DFT results

compound	symmetry	system	measured	theory	remark	result
copper tungstate (CuWO₄)	P1̄	+3% biaxial strain in the (010) plane	unstrained CuWO4 (P-1): volume 11.02 Å³/atom (diffraction)	DFT-PBE	-	cell volume per atom 12.4 Å³ per atom
SnPtS₄	P3̄m1	-	-	r²SCAN+rVV10	without LO-TO splitting	highest Γ-point phonon frequency 363 1/cm
Nb5VN3	Cm	+0.75% biaxial strain in the (001) plane	-	PET-MAD-S 1.6 (machine-learned potential)	-	E(ε) − E(0) 1.266 meV per atom; mean in-plane normal stress in the tension-positive convention 2.054 GPa
SnSiO4	Cmmm	-	-	rigid-ion Morse (force field)	without LO-TO splitting	highest Γ-point phonon frequency 939 1/cm